Calculated properties

MgHF in Cmmm, no. 65
functional: DFT-HSE06
ρ: 2.322 g/cm^3
⟨dNN⟩: 1.960 Å

cubic spinel Ga₂ZnO₄, -0.8% uniaxial strain along [001]
functional: DFT-HSE06
ρ: 6.140 g/cm^3
⟨dNN⟩: 1.981 Å
min. Zn–1NN distance: 1.980 Å
longest Zn–X distance (X = first-shell neighbor): 1.980 Å
mean lateral strain ε_lat: 0.315 %
experiment: unstrained Ga2ZnO4 (spinel, Fd-3m): density = 6.17 g/cm³ (single crystal)

BiCa₄Te₂Br in P2, no. 3
functional: DFT-HSE06
ρ: 4.501 g/cm^3
⟨dNN⟩: 3.137 Å
a-axis lattice constant: 7.816 Å
length of lattice vector b: 9.019 Å
unit cell dimension c: 7.831 Å
angle β between the conventional lattice vectors a and c: 109.7 degrees

GaCu₄Zr in F4̄3m, no. 216
functional: DFT-r2SCAN
ρ: 8.363 g/cm^3
⟨dNN⟩: 2.582 Å
a-axis lattice constant: 6.908 Å
⟨d⟩ from the Ga site to its 16 NNs: 2.896 Å

Zn₂Fe₃Ho in P6/mmm, no. 191
functional: DFT-PBEsol
ρ: 8.908 g/cm^3
⟨dNN⟩: 2.543 Å
a-axis lattice constant: 4.953 Å
unit cell dimension c: 4.064 Å
⟨d⟩ from the Zn site to its 12 NNs: 2.672 Å

Zr₂SrBaO₆ in Pmma, no. 51, Pmma order with 33% unlike pairs
functional: DFT-r2SCAN
ρ: 5.792 g/cm^3
⟨dNN⟩: 2.203 Å
a-axis lattice constant: 5.889 Å
length of lattice vector b: 8.295 Å
unit cell dimension c: 5.909 Å

Fe₂S₃N in C2/m, no. 12, C2/m order with 50% unlike pairs
functional: DFT-r2SCAN
ρ: 5.150 g/cm^3
⟨dNN⟩: 1.991 Å
a-axis lattice constant: 8.569 Å
length of lattice vector b: 6.367 Å
unit cell dimension c: 6.742 Å
angle β between the conventional lattice vectors a and c: 128.9 degrees

Pt₂SnZrSe₈ in Pm, no. 6
functional: r²SCAN+rVV10
ρ: 7.105 g/cm^3
⟨dNN⟩: 2.568 Å

NbZr₈ in I4/mmm, no. 139
functional: DFT-r2SCAN
ρ: 6.765 g/cm^3
⟨dNN⟩: 3.034 Å
a-axis lattice constant: 11.21 Å
unit cell dimension c: 3.215 Å
⟨d⟩ from the Nb site to its 8 NNs: 2.988 Å

Pt7Pd in Fm-3m, +0.75% biaxial strain in the (001) plane
functional: DFT-r2SCAN
ρ: 19.93 g/cm^3
⟨dNN⟩: 2.780 Å
min. Pt–1NN distance: 2.780 Å
longest Pt–X distance (X = first-shell neighbor): 2.805 Å
lattice strain Δd/d0 of the (001) planes: -1.067 %

BiAuSr in P6₃/mmc, no. 194
functional: DFT-r2SCAN
ρ: 9.102 g/cm^3
⟨dNN⟩: 3.056 Å
a-axis lattice constant: 4.851 Å
unit cell dimension c: 8.836 Å
⟨d⟩ from the Sr site to its 12 NNs: 3.567 Å
experiment: a = 4.795, c = 8.677 Å (diffraction)

MoNb₂S₄Se₂ in P6̄m2, no. 187
functional: r²SCAN+rVV10
ρ: 5.123 g/cm^3
⟨dNN⟩: 2.492 Å
a-axis lattice constant: 3.329 Å
unit cell dimension c: 19.18 Å
⟨d⟩ from the Nb site to its 6 NNs: 2.473 Å

YSbS in P4/nmm, no. 129
functional: DFT-PBEsol
ρ: 5.833 g/cm^3
⟨dNN⟩: 2.762 Å
a-axis lattice constant: 4.030 Å
unit cell dimension c: 8.510 Å
⟨d⟩ from the Sb site to its 2 NNs: 2.849 Å

CdEu₂AsSb in Cmc2₁, no. 36
functional: DFT-PBEsol
ρ: 7.323 g/cm^3
⟨dNN⟩: 2.843 Å
a-axis lattice constant: 4.484 Å
length of lattice vector b: 16.37 Å
unit cell dimension c: 7.574 Å
mean first-shell distance ⟨R⟩ for the Eu site: 3.294 Å

AsS in P6₃mc, no. 186
functional: rev-vdW-DF2
ρ: 3.644 g/cm^3
⟨dNN⟩: 2.317 Å
a-axis lattice constant: 4.678 Å
unit cell dimension c: 5.145 Å
shortest interatomic distance involving As: 2.317 Å
experiment: AsS (α realgar, P21/c): density = 3.506 g/cm³ (listed as specific gravity)

C₂₀H₁₄MnS₁₀ in P1̄, no. 2
functional: r²SCAN+rVV10
ρ: 1.785 g/cm^3
⟨dNN⟩: 1.334 Å
a-axis lattice constant: 7.409 Å
length of lattice vector b: 7.664 Å
unit cell dimension c: 11.32 Å
mean first-shell distance ⟨R⟩ for the S site: 1.615 Å

Mg3RuAu2 in P4/mmm
functional: DFT-r2SCAN
ρ: 9.549 g/cm^3
⟨dNN⟩: 2.761 Å
a-axis lattice constant: 3.308 Å
unit cell dimension c: 9.024 Å
⟨d⟩ from the Ru site to its 8 NNs: 2.718 Å

NbNi2Fe in P4/mmm
functional: DFT-PBEsol
ρ: 8.874 g/cm^3
⟨dNN⟩: 2.455 Å
a-axis lattice constant: 3.146 Å
unit cell dimension c: 5.032 Å
⟨d⟩ from the Ni site to its 14 NNs: 2.719 Å

Nb₂CrHfC₄ in C2/m, no. 12, spins alternating (010) planes
functional: DFT-PBEsol
ρ: 8.973 g/cm^3
⟨dNN⟩: 2.164 Å

CdZn5S5Se in P3m1
functional: DFT-PBEsol
ρ: 4.548 g/cm^3
⟨dNN⟩: 2.345 Å
a-axis lattice constant: 3.865 Å
unit cell dimension c: 19.15 Å
⟨d⟩ from the Zn site to its 4 NNs: 2.357 Å

Tl₂Pt₃SeS in R3m, no. 160
functional: DFT-PBEsol
ρ: 12.94 g/cm^3
⟨dNN⟩: 2.516 Å
a-axis lattice constant: 5.842 Å
⟨d⟩ from the Pt site to its 2 NNs: 2.393 Å

B₄SbAs₃ in P4̄3m, no. 215
functional: DFT-r2SCAN
ρ: 5.470 g/cm^3
⟨dNN⟩: 2.113 Å
a-axis lattice constant: 4.909 Å
⟨d⟩ from the Sb site to its 4 NNs: 2.209 Å

C₃H₉Br₂ISe in C2/c, no. 15
functional: DFT-PBEsol
ρ: 2.697 g/cm^3
⟨dNN⟩: 1.451 Å
a-axis lattice constant: 15.04 Å
length of lattice vector b: 9.970 Å
unit cell dimension c: 14.93 Å
angle β between the conventional lattice vectors a and c: 115.3 degrees

Pb3CdSnTe5 in R-3m, R3m order with 14% unlike pairs
functional: DFT-r2SCAN
ρ: 7.519 g/cm^3
⟨dNN⟩: 3.187 Å
a-axis lattice constant: 4.538 Å
unit cell dimension c: 110.8 Å